When Fe2CoPd [P4mm] is calculated with DFT (PBEsol), the volume per atom is 12.1 Å3/atom. When orthorhombic CoRu3Si8 [Pmmm, No. 47] (constrained to the CoNi3Si8 lattice) is calculated with DFT (PBEsol), the near-Fermi-level density of states (DOS, window half-width ≈ 0.4 eV) is 0.431 states/eV per atom. We ran rVV10 on orthorhombic Ge5Si7 [Pmm2, No. 25] and found that its calculated minimum direct band gap is 0.498 eV. When trigonal ordered Sn0.5Si0.5C [P3m1, No. 156] is calculated with DFT (PBEsol), the directionally averaged hole effective mass (harmonic mean) is 0.456 mₑ. We ran HSE06@PBE on trigonal MgCdZnS3 [P3m1, No. 156] and found that its calculated minimum direct band gap is 2.759 eV. We ran DFT-LDA on orthorhombic Ti3MoSi4 [Pmmm, No. 47] ((010) plane strained biaxially by -2.25%) and found that its near-Fermi-level density of states (DOS, window half-width ≈ 0.2 eV) is 0.575 states/eV per atom and its average in-plane normal stress (+ tensile, − compressive) is -7.730 GPa. When hexagonal Sc5Ru3 [P6_3/mcm, No. 193] is calculated with PET-OMat-S (machine-learned potential), the volume per atom is 19.0 Å3/atom. When hexagonal iron telluride [P6_3/mmc, No. 194] is calculated with rSCAN, the calculated electronic band gap is 0.00 eV. We ran PET-MAD-S 1.6 (machine-learned potential) on Pb3Si3N8 [Pm] and found that its E_f is 0.04 eV atom⁻¹. When anti-CdCl2-type cesium oxide [R-3m, No. 166] ((0001) plane strained biaxially by -2.4%) is calculated with DFT (PBEsol) (remark: without LO-TO splitting), the highest phonon wavenumber at q = 0 (without LO–TO splitting) is 307 cm⁻¹. We ran PET-OMAD-S (machine-learned potential) on tetragonal NaAlH4 (sodium alanate) [I4_1/a, No. 88] ((001) plane strained biaxially by -1.5%) and found that its volume per atom is 10.8 Å3/atom. In the lab, unstrained NaAlH4 (I41/a) shows a volume of 11.92 Å³/atom (diffraction). When BiSbCr2O6 [R3] is calculated with HSE06 hybrid DFT, the largest on-site spin moment is 2.912 Bohr magnetons. When orthorhombic ordered AlP0.25As0.5Sb0.25 [Aem2, No. 39] is calculated with DFT (PBEsol), the E_f is -0.36 eV atom⁻¹. We ran DFT (PBE) on rhombohedral TlScTe2 [R-3m, No. 166] and found that its E_f is -0.92 eV atom⁻¹. We ran SevenNet-l3i5 (machine-learned potential) on tetragonal Sr3NbHf2O9 [P4/mmm, No. 123] (remark: without LO-TO splitting) and found that its highest phonon wavenumber at q = 0 (without LO–TO splitting) is 701 cm⁻¹. We ran HSE06 hybrid DFT on cubic perovskite lead metastannate and found that its calculated minimum direct band gap is 4.170 eV. In the lab, PbSnO3 (Fd-3m) shows a band gap of 2.8 eV (powder, UV-vis diffuse reflectance).